Simulation summary

When VPbSSe3 (P3m1) (constrained to the VSnSSe3 lattice) is calculated with PBE+D3(BJ), the net moment is 0.18 μB/atom. We ran rev-vdW-DF2 on WMo2S4Se2 (P3m1) ([1-100] axis strained uniaxially by +0.75%) and found that its theoretical smallest direct gap is 0.920 eV. When HfSi5N8 (I-4) is calculated with DFT (PBEsol), the density is 4.871 g/cm³, the mean distance to the nearest neighbour is 1.758 Å, the lattice constant a is 6.679 Å, the lattice constant c is 6.587 Å and the mean distance from the Hf site to its 4 nearest neighbours is 1.988 Å. We ran RPBE on a two-dimensional structure of TaWS3Se (in-plane uniaxial ε = +1%, ⊥ shortest lattice translation) and found that its density of states within about 0.2 eV of the Fermi level is 0.475 states/eV per atom. We ran r2SCAN meta-GGA on silver sulfide (Cmcm) and found that its volume is 20.4 Å³/atom. Experiment gives Ag2S (P21/c) a volume of 18.93 Å³/atom (diffraction). When luzonite-type In3GaAs4 (P-43m) (biaxially strained by +3% in the (001) plane) is calculated with PET-OMat-S (machine-learned potential), the energy relative to the unstrained cell is 11.04 meV/atom and the mean in-plane stress, positive in tension is 2.043 GPa. When GeSiP2 (P3m1) is calculated with GW (G₀W₀@PBE), the theoretical smallest direct gap is 1.819 eV. We ran DFT (PBEsol) on Ti4IrAg3 (P4/mmm) and found that its density is 9.065 g/cm³, its mean distance to the nearest neighbour is 2.714 Å, its lattice constant a is 6.643 Å, its lattice constant c is 2.936 Å and its mean distance from the Ag site to its 14 nearest neighbours is 2.974 Å. When NbCr2RuCN (Pm) (biaxially strained by +1% in the (001) plane) is calculated with SevenNet-0 (machine-learned potential) (remark: doubtful: it relaxed to a cell whose proportions differ from the given one's by over 8%), the energy relative to the unstrained cell is 1.499 meV/atom and the mean in-plane stress, positive in tension is 1.919 GPa. When NbMo2S3Se3 (P3m1) (biaxially strained by +0.75% in the (0001) plane) is calculated with PBE+D3(BJ), the volume is 18.8 Å³/atom. When LiCuCl2 (R-3m) (at 12 GPa) is calculated with PW91, the mean electron mass is 0.41 m_e. We ran DFT-LDA on VSeS (P-6m2) and found that its theoretical band gap is 0.00 eV. When Cs4HgNi3F12 (R-3m) is calculated with PET-OMat-S (machine-learned potential), the volume is 17.9 Å³/atom. We ran DFT (PBE) on cubic Ba2BiTaO6 (Fm-3m) ([111] axis strained uniaxially by +2%) and found that its volume is 16.6 Å³/atom. When ZrWSi (P-62m) is calculated with DFT (PBE) (remark: doubtful: it includes the strain energy of another functional's geometry), the energy of formation is -0.53 eV/atom. When SnSi9 (I-4) is calculated with GFN1-xTB (tight binding) (remark: doubtful), the mean electron mass is 0.41 m_e. When indium monosulfide (P6_3/mmc) is calculated with PBE+D3(BJ), the theoretical band gap is 0.81 eV. In experiments on InS (β, orthorhombic, Pnnm), the band gap is 2.07 eV (indirect). When Ba2TiNbO6 (P4/mmm) is calculated with DFT-LDA (remark: doubtful: it includes the strain energy of another functional's geometry), the energy of formation is -3.40 eV/atom. When 3R graphite (carbon) (relaxed from C2/m) is calculated with rev-vdW-DF2, the bulk modulus is 159 GPa. Experiment gives C (diamond, Fd-3m) a bulk modulus of 446 GPa. When Cd3MgSe4 (R-3m) is calculated with DFT (PBEsol), the energy of formation is -0.66 eV/atom. We ran SevenNet-0 (machine-learned potential) on Ca2BiNbO6 (Pmm2) and found that its lowest optical phonon at the zone centre (negative if imaginary) is -152.5 cm⁻¹. We ran optB88-vdW on GeSi7 (R3) (biaxially strained by +2.4% in the (0001) plane) and found that its density of states within about 0.2 eV of the Fermi level is 0.098 states/eV per atom. When high-temperature V3O5 (C2/c) (-3% biaxial strain in the (001) plane) is calculated with DFT (PBEsol), the net moment is 0.55 μB/atom. When ZrMoSi4 (P2) (biaxially strained by -0.8% in the (010) plane) is calculated with r2SCAN meta-GGA, the lattice constant a is 4.778 Å, the lattice constant b is 6.642 Å, the lattice constant c is 8.313 Å, the density is 5.657 g/cm³, the mean distance to the nearest neighbour is 2.562 Å and the shortest distance from Zr to its first shell of neighbours is 2.635 Å. When Tb10CoCd3 (P6_3/mmc) is calculated with DFT (PBE), the lattice constant a is 9.640 Å and the lattice constant c is 9.775 Å. When 2H-tin disulfide ([1-100] axis strained uniaxially by -2.4%) is calculated with HSE06@PBE, the theoretical band gap is 1.97 eV. Measurements on unstrained SnS2 (P-3m1) find a band gap of 2.28 eV (single crystal, 300 K, indirect, XPS and IPES). We ran PET-OMAD-S (machine-learned potential) on SnSi3 (R-3m) and found that its lowest optical phonon at the zone centre (negative if imaginary) is -79.26 cm⁻¹. We ran PET-OMAD-S (machine-learned potential) on SnSi13 (R3) and found that its energy of formation is 0.03 eV/atom. We ran SevenNet-0 (machine-learned potential) on Sr2CaTi2O7 (I4mm) and found that its energy of formation is -3.13 eV/atom. When Ba2InVO6 (P4/mmm) (on the lattice of Ba2InNbO6) is calculated with DFT (PBEsol), the density of states within about 0.2 eV of the Fermi level is 0.105 states/eV per atom. When 2H-tungsten diselenide (at 4 GPa) is calculated with GFN1-xTB (tight binding), the lowest optical phonon at the zone centre (negative if imaginary) is 34.42 cm⁻¹. When Pt8In2Te (P4/mmm) is calculated with DFT (PBEsol), the lattice constant a is 4.012 Å, the lattice constant c is 11.51 Å, the density is 17.18 g/cm³ and the mean distance to the nearest neighbour is 2.755 Å.